Simulation summary

Task: estimate the DFT-PBEsol result for RhIn2 [Cmc21, no. 36] (-1.5% uniaxial deformation along [001]).
Answer: minimum optical phonon frequency ω_min at the Γ point (imaginary modes negative) 26.50 cm^-1

Q: What does SCAN give for ordered WSi0.5Ge1.5 [C2, no. 5]?
A: The density of states within about 0.2 eV of the Fermi energy is 0.405 states/eV per atom.

Q: What does MACE-MPA-0 (machine-learned potential) give for SnHfO3 [R3m, no. 160]?
A: The atomic volume is 15 Å^3/atom.

Q: What does r2SCAN0 give for AgAlS2 [P42/m, no. 84] (using the AgAlSe2 cell parameters)?
A: The calculated energy gap is 5.0 eV.
Measurements on unstrained AgAlS2 (I-42d) find a band gap of 3.13 eV (single crystal, room-temperature gap).

Task: estimate the DFT-HSE06 result for InGa2BAs4 [R3m, no. 160].
Answer: heat of formation -0.1 eV atom⁻¹

Q: What does AM05 give for NbCr2 [Fd-3m, no. 227] (using the VCr2 cell parameters)?
A: The density of states within about 0.2 eV of the Fermi energy is 1.121 states/eV per atom and the maximum atom-resolved spin moment is 0.000 μB.

Q: What does vdW-DF-C09 give for Cs4IrO4 [C2/m, no. 12]?
A: The calculated energy gap is 0.2 eV.

Q: What does DFT-HSE06 give for TaSi [Pnma] (-1% uniaxial strain along [001])?
A: The calculated energy gap is 0.0 eV.